Simulation summary

Crystal	Space group	Case	Theory	Result	observed
C₂N₃Nb₅	R-3m	biaxially strained by +3% in the (10-10) plane, cell otherwise fixed	GGA-PBE	calculated E_g 0.00 eV	-
tetragonal BiClO	P4/nmm	uniaxial strain ∥ [110]: +4.5%	PBE+D3(BJ)	V/N 18.9 Å3/atom	unstrained BiClO (P4/nmm): volume 18.59 Å³/atom (diffraction)